crystal	space group	case	theory	remark	result	experiment
HfMo2CN2	P-3m1, no. 164	with the lattice vectors of HfNb2CN2	GGA-PBEsol	-	N(E) within ~0.2 eV of E_F 0.547 states/eV per atom	-
cubic scandium nitride	-	-	GGA-PBEsol	without LO-TO splitting	top zone-centre optical mode 310 cm^-1	ScN (Fm-3m): highest zone-centre phonon = 340.7 cm⁻¹ (film, spectroscopic ellipsometry)
CuF2	Pbca	+1% uniaxial strain along [100], other dimensions held	rVV10	-	calculated smallest valence-to-conduction band gap at the same k-point 0.952 eV	-
vacancy-ordered double perovskite cesium tellurium chloride	Fm-3m, no. 225	-2.4% [110] uniaxial strain	GGA-PBE	doubtful	electron band mass 0.73 m_e	-
2H-silver	-	-	GFN1-xTB (tight binding)	-	cell volume per atom 18.9 Å^3/atom	volume = 17.81 Å³/atom (diffraction)
ordered In0.75Ga0.25Se	P3m1, no. 156	-	PBE+D3(BJ)	-	calculated smallest valence-to-conduction band gap at the same k-point 0.323 eV	-
Ba2LaAg5S6	C2/m, no. 12	-2.4% (001) biaxial strain	CHGNet 0.3.0 (machine-learned potential)	-	cell volume per atom 24.1 Å^3/atom	unstrained Ba2LaAg5S6 (C2/m): volume = 23.47 Å³/atom (diffraction)
CdZnO2	Pmc21	-	HSEsol	-	calculated energy band gap 1.46 eV	-
Si	Ia-3	at 3 GPa	GGA-PBEsol	-	cell volume per atom 17.6 Å^3/atom	Si (Ia-3) at ambient pressure: volume = 18.26 Å³/atom (diffraction)
Sn4P3	R-3m	-	rev-vdW-DF2	doubtful	N(E) within ~0.2 eV of E_F 0.316 states/eV per atom	-
AgCuVF6	P4_2nm, no. 102	-	PBE+U	-	net magnetic moment μ 0.11 Bohr magnetons per atom	-
BaPbTi2O6	Fm-3m	-	GGA-PBEsol	doubtful	electron band mass 0.61 m_e	-
HfSSe	C2/m, no. 12	-	PBE+D3(BJ)	doubtful	electron band mass 0.43 m_e	-
PrAu2Al2	P4/nmm, no. 129	-	SevenNet-l3i5 (machine-learned potential)	-	cell volume per atom 20.8 Å^3/atom	-
GaS (gallium(II) sulfide)	-	ultrathin sheet	rSCAN	-	CBM depth below vacuum 3.76 eV	-
V3BiSb	R-3m, no. 166	+1% (0001) biaxial strain	r²SCAN	-	calculated energy band gap 0.00 eV	-
ordered Sn0.25Ge0.75Se0.5Te0.5	Pm, no. 6	-	rev-vdW-DF2	-	a-axis lattice constant 4.476 angstrom; lattice parameter b 4.131 angstrom; unit cell dimension c 11.65 angstrom; density 5.778 g/cm^3; average nearest-neighbour interatomic distance 2.709 angstrom; interaxial angle β in the conventional cell 91.01 deg	-
ordered GaSe0.5S0.5	P-6m2, no. 187	-2% [1-100] uniaxial strain	PET-OMAD-S+D3(BJ) (machine-learned potential)	-	cell volume per atom 21.3 Å^3/atom	-
WSe3 (tungsten triselenide)	P4/nmm, no. 129	-	PBE+D3(BJ)	-	cell volume per atom 32.9 Å^3/atom	-
RuNi2Sn	Fm-3m, no. 225	-	GGA-PBEsol	-	calculated energy band gap 0.00 eV	-
body-centered tetragonal zinc oxide	-	-	PBE+D2	doubtful: it includes the strain energy of another functional's geometry	total energy per atom referenced to the wurtzite (B4) structure 47.25 meV per atom	-
TiSiO4 (titanium orthosilicate)	P2, no. 3	+1.5% (100) biaxial strain	GGA-PBEsol	-	ΔE vs. the undeformed cell 0.436 meV per atom; mean in-plane stress σ_∥ (positive = tensile) 0.683 GPa	-
GeSnO2	P21/m	-	HSE06@PBE	-	calculated energy band gap 1.17 eV	-
MnGaAlS4	-	ultrathin sheet, uniaxial ΔL/L_0 = +1.5% along the in-plane direction orthogonal to a shortest lattice vector	GGA-PBEsol	-	N(E) within ~0.2 eV of E_F 0.249 states/eV per atom; DOS spin polarization near E_F 21.76 %; largest on-site spin moment 3.959 μB	-